{"compound": "normal spinel Mg2TiO4", "method": "DFT-r2SCAN", "calculated band gap [eV]": 5.0}
{"compound": "tetragonal LiAgSO4", "space_group": "I-4", "method": "DFT-r2SCAN", "remark": "doubtful", "mh* (harmonic average over directions) [mₑ]": 8.038}
{"compound": "tetragonal BaMgAsBr", "space_group": "P4/nmm", "system": "ε_biax = +1% in the (110) plane", "method": "PET-OMAD-S (machine-learned potential)", "strain-induced change in total energy [meV per atom]": 1.132, "average in-plane stress (tensile positive) [GPa]": 0.618}
{"compound": "monoclinic magnesium cadmium sulfide MgCd5S6", "space_group": "Cm", "system": "ε_biax = -3.6% in the (010) plane", "method": "r2SCAN+rVV10", "cell volume per atom [Å3/atom]": 24}
{"compound": "tetragonal niobium nitride NbN", "space_group": "I41md", "system": "ε_biax = +2.4% in the (001) plane", "method": "DFT-PBEsol", "cell volume per atom [Å3/atom]": 11, "measured": "unstrained NbN (Fm-3m): volume 10.47 Å³/atom (diffraction)"}
{"compound": "rhombohedral ordered Si0.5Ge0.3Sn0.2", "space_group": "R3m", "system": "pressure: 2 GPa", "method": "rVV10", "cell volume per atom [Å3/atom]": 24}
{"compound": "BaMgCu2", "space_group": "R-3m", "method": "DFT-HSE06", "density of states within about 0.2 eV of the Fermi energy [states/eV per atom]": 0.474, "mean magnitude of the group velocity on the Fermi surface [10⁵ m/s]": 6.551, "GH [GPa]": 14.40, "Young's modulus (Voigt–Reuss–Hill average) [GPa]": 37.88, "C11 [GPa]": 65.54, "C12 [GPa]": 34.83}
{"compound": "Li3YSc2S3Te3", "space_group": "P31m", "system": "-1.6% biaxial strain in the (10-10) plane", "method": "DFT-PBEsol", "lowest Γ-point phonon frequency excluding acoustic modes (imaginary reported as negative) [cm^-1]": 56.13}
{"compound": "W2VMoC4", "space_group": "R3m", "method": "BEEF-vdW", "E_form [eV atom⁻¹]": 0.0}
{"compound": "rhombohedral zirconium carbide Zr2C", "space_group": "R-3m", "method": "DFT-r2SCAN", "ρph(300 K) in the ab plane [μΩ-cm]": 21.05, "phonon-limited resistivity along the c axis at 300 K [μΩ-cm]": 44.53, "total EPC strength λ": 0.363, "electronic MFP λe (T = 300 K) [nm]": 6.326}
{"compound": "powellite (CaMoO4)", "system": "ε_biax = +3% in the (110) plane, all other strains zero", "method": "HSE06+BSE", "lowest direct exciton binding energy [eV]": 1.494, "excitation energy of the lowest-lying bright excitonic state [eV]": 3.744, "589 nm refractive index with excitonic contributions included": 2.071, "measured": "unstrained CaMoO4 (I41/a): refractive index 1.97"}
{"compound": "orthorhombic rhenium chromium boride ReCrB2", "space_group": "Amm2", "method": "OFR2", "cell volume per atom [Å3/atom]": 9}
{"compound": "Al3NPAs", "space_group": "Imm2", "system": "-2% biaxial strain in the (001) plane", "method": "DFT-r2SCAN", "strain-induced change in total energy [meV per atom]": 7.256, "average in-plane stress (tensile positive) [GPa]": -3.441}
{"compound": "monoclinic RbKZnSn intermetallic", "space_group": "P21/m", "system": "ε_biax = +2.4% in the (001) plane", "method": "DFT-PBEsol", "lowest Γ-point phonon frequency excluding acoustic modes (imaginary reported as negative) [cm^-1]": 41.85}
{"compound": "monoclinic barium scandium gold telluride BaScAuTe3", "space_group": "P21/m", "method": "DFT-PBEsol", "a-axis length [Å]": 8.532, "unit-cell parameter b [Å]": 4.316, "ρ_calc [g cm⁻³]": 7.134, "average distance from each atom to its closest neighbor [Å]": 2.922, "conventional-cell β [deg]": 106.3}
{"compound": "cubic rubidium tantalum fluoride RbTaF6", "space_group": "Fm-3m", "system": "under uniaxial strain of +3% in the [111] direction", "method": "GW (G0W0 from r2SCAN)", "calculated Eg^dir [eV]": 11.41}
{"compound": "WSi3C4", "space_group": "Amm2", "method": "r2SCAN+SOC", "cell volume per atom [Å3/atom]": 11}
{"compound": "cubic Rb2GeF6", "method": "DFT (LDA)", "conduction-band effective mass [mₑ]": 0.63}
{"compound": "orthorhombic barium cadmium oxide Ba2CdO3", "space_group": "Immm", "method": "DFT-PBEsol", "remark": "without LO-TO splitting", "highest optical phonon frequency at Γ [cm^-1]": 478}
{"compound": "tetragonal lithium cobalt phosphide LiCo2P2", "space_group": "I4/mmm", "method": "SevenNet-l3i5 (machine-learned potential)", "GH [GPa]": 55.74, "Young's modulus (Voigt–Reuss–Hill average) [GPa]": 146.1, "C11 [GPa]": 185.8, "C12 [GPa]": 80.35, "C13 [GPa]": 90.23, "C33 [GPa]": 288.4}
{"compound": "tetragonal copper silver indium sulfide CuAgIn2S4", "space_group": "I-4", "method": "DFT-PBEsol", "largest normal-mode wavenumber at the simulation cell's Brillouin-zone center [cm^-1]": 315.4, "excess enthalpy over a mechanical mixture of I-42d CuInS2 and I-42d AgInS2 [meV per atom]": 3.917}
{"compound": "Na2AsPS4", "space_group": "P1", "system": "+1% uniaxial strain along [001]", "method": "r2SCAN0", "calculated Eg^dir [eV]": 3.189}
{"compound": "tetragonal Zr2MoPd intermetallic", "space_group": "P4/mmm", "method": "DFT-PBEsol", "cell volume per atom [Å3/atom]": 18}
{"compound": "monoclinic Sr2SbSnBi", "space_group": "P21/m", "method": "PET-MAD-S 1.6 (machine-learned potential)", "remark": "without LO-TO splitting", "highest optical phonon frequency at Γ [cm^-1]": 153}